DFT results

Calculations on α-quartz SiO<sub>2</sub> with HSE06+BSE yield a binding energy of the lowest zero-momentum exciton of 1.224 eV and a BSE refractive index at 589 nm of 1.600. In the lab, it shows an exciton binding energy of 0.6 eV (α-quartz, single crystal, approximate, absorption edge minus first exciton peak) and a refractive index of 1.54 (quartz, at 633 nm). With HISS+SOC, we obtain for ScSbSe [P4/nmm] a D(E) averaged from about 0.2 eV below to about 0.2 eV above E<sub>F</sub> of 0.329 states/eV per atom. With DFT-PBEsol, we obtain for YScIn<sub>2</sub>N<sub>4</sub> [R3m, no. 160] a mean atomic volume of 12.6 Å³ per atom. Calculations on YZrIr<sub>2</sub>Al [I-4m2, no. 119] with r2SCAN+rVV10 yield a theoretical band gap E<sub>g</sub> of 0.00 eV. With DFT-PBEsol, we obtain for Mg4SSeTe2 [Amm2] a B<sub>0</sub> of 43 GPa. With DFT-PBEsol, we obtain for Pb<sub>3</sub>ZnSTe<sub>3</sub> [R3m, no. 160] (cell parameters taken from Pb<sub>3</sub>CdSTe<sub>3</sub>) (remark: doubtful: the gap is so narrow that the bands may be crossed or inverted) a theoretical band gap E<sub>g</sub> of 0.08 eV. With r2SCAN+rVV10, we obtain for BaSeO<sub>4</sub> [I4<sub>1</sub>/amd, no. 141] a mean atomic volume of 17.4 Å³ per atom. Experiment gives BaSeO4 (Pnma) a volume of 15.65 Å³/atom (diffraction). Calculations on NiAl [Pmmn] with hybrid DFT (HSE06) yield a lowest ω<sub>opt</sub>(Γ) (< 0 if imaginary) of 117.7 cm⁻¹. With hybrid DFT (HSE06), we obtain for Y<sub>2</sub>Ga<sub>2</sub>Al<sub>3</sub>As<sub>7</sub> [R3m, no. 160] (cell parameters taken from In<sub>2</sub>Ga<sub>2</sub>Al<sub>3</sub>As<sub>7</sub>) a theoretical band gap E<sub>g</sub> of 1.74 eV. With mBJ, we obtain for Hg<sub>4</sub>S<sub>2</sub>SeTe [I-42m, no. 121] (cell parameters taken from Cd<sub>4</sub>S<sub>2</sub>SeTe) a theoretical smallest direct gap of 0.208 eV. Calculations on RbAgBr<sub>2</sub> [P4/nmm, no. 129] (cell parameters taken from CsAgBr<sub>2</sub>) with DFT (r2SCAN) yield a mean distance to the closest neighbouring atom of 2.920 Å and a mean distance between the rubidium site and the 14 closest atoms of 4.003 Å. With PET-OMat-S (machine-learned potential), we obtain for NbV<sub>3</sub>Ni<sub>4</sub> [I4mm, no. 107] a mean atomic volume of 12.7 Å³ per atom. Calculations on La2Bi2O4SeS [Pm] with DFT-PBEsol yield a static k value of 27.4. Calculations on Pt2CuAl6 [P-3m1] with PET-OMAD-S (machine-learned potential) yield a mean atomic volume of 16.7 Å³ per atom. With r2SCAN+rVV10, we obtain for AgNiTe<sub>2</sub> [R-3m, no. 166] a formation energy per atom of -0.10 eV/atom. With DFT-PBEsol, we obtain for Hg<sub>3</sub>S<sub>2</sub>Te [R3m, no. 160] a B<sub>0</sub> of 51 GPa. With DFT-PBEsol, we obtain for β-TeO<sub>3</sub> (at 2 GPa) a polycrystalline shear modulus in the Voigt-Reuss-Hill approximation of 103.0 GPa, a Young's modulus E in the Hill approximation of 234.9 GPa, a single-crystal elastic constant C11 of 212.3 GPa, a single-crystal elastic constant C12 of -9.27 GPa, a single-crystal elastic constant C13 of 92.05 GPa and a single-crystal elastic constant C33 of 274.9 GPa. Calculations on Ag10PtAu [Fmmm] (+3% biaxial strain in the (100) plane) with DFT-PBEsol yield a D(E) averaged from about 0.4 eV below to about 0.4 eV above E<sub>F</sub> of 0.286 states/eV per atom and a mean in-plane stress (negative in compression) of 5.567 GPa. With HSE06+D3, we obtain for MgGeO<sub>3</sub> [P2<sub>1</sub>/m, no. 11] (+3.6% (001) biaxial strain) a theoretical smallest direct gap of 4.971 eV, an energy difference ΔE with respect to the unstrained lattice of 24.03 meV atom⁻¹ and a mean in-plane stress (negative in compression) of 8.899 GPa. Experimentally, unstrained MgGeO3 (Pbca) has an optical gap of 5.68 eV (polycrystal, 295 K, diffuse reflectance). With DFT-PBEsol, we obtain for PdTe [Cmcm, no. 63] a mean atomic volume of 22.4 Å³ per atom. When PdTe (P63/mmc) is measured, the volume is 21.17 Å³/atom (diffraction). Calculations on MgLaPd<sub>2</sub>Al [I-4m2, no. 119] with DFT-PBEsol yield a D(E) averaged from about 0.2 eV below to about 0.2 eV above E<sub>F</sub> of 0.564 states/eV per atom, a polycrystalline shear modulus in the Voigt-Reuss-Hill approximation of 21.06 GPa, a Young's modulus E in the Hill approximation of 58.65 GPa, a single-crystal elastic constant C11 of 117.1 GPa, a single-crystal elastic constant C12 of 71.50 GPa and a single-crystal elastic constant C13 of 79.66 GPa. With DFT-PBEsol, we obtain for InGa2P2As [Imm2] a polycrystalline longitudinal sound velocity of 5.164 km s⁻¹, a transverse acoustic velocity v<sub>T</sub> in polycrystalline form of 2.939 km s⁻¹ and a Debye temperature (elastic) of 344.2 K. With PET-OMat-S (machine-learned potential), we obtain for HfZrMoRh [F-43m] a polycrystalline longitudinal sound velocity of 4.819 km s⁻¹, a transverse acoustic velocity v<sub>T</sub> in polycrystalline form of 2.456 km s⁻¹ and a Debye temperature (elastic) of 313.7 K. Calculations on Al<sub>7</sub>P<sub>4</sub>As<sub>3</sub> [R3, no. 146] with SevenNet-l3i5 (machine-learned potential) yield a formation energy per atom of -0.59 eV/atom. With WC, we obtain for Hg<sub>2</sub>Cd<sub>2</sub>Se<sub>3</sub>Te [P-4m2, no. 115] a lowest ω<sub>opt</sub>(Γ) (< 0 if imaginary) of 19.03 cm⁻¹. Calculations on BaIr<sub>2</sub>Cu [R3m, no. 160] with DFT (r2SCAN) yield a formation energy per atom of -0.21 eV/atom. Calculations on Ag<sub>5</sub>Sn [C2, no. 5] (-2% (100) biaxial strain) with DFT-PBEsol yield a mean atomic volume of 17.3 Å³ per atom. With DFT (r2SCAN), we obtain for V<sub>5</sub>Ge [Cmmm, no. 65] (at 10 GPa) a mean atomic volume of 12.7 Å³ per atom. With DFT-PBEsol, we obtain for NaFePb<sub>2</sub>O<sub>6</sub> [R3, no. 146] (remark: doubtful) a B<sub>0</sub> of 79 GPa. With hybrid DFT (HSE06), we obtain for CrW2 [C2/m] (on the lattice of VW2) a D(E) averaged from about 0.2 eV below to about 0.2 eV above E<sub>F</sub> of 0.372 states/eV per atom. Calculations on hexagonal VB<sub>2</sub> with BEEF-vdW yield a ρλ along the c-axis of 6.261 10⁻¹⁶ Ω m². Calculations on W<sub>5</sub>Fe [P4/mmm, no. 123] with DFT (LDA) yield a theoretical band gap E<sub>g</sub> of 0.00 eV.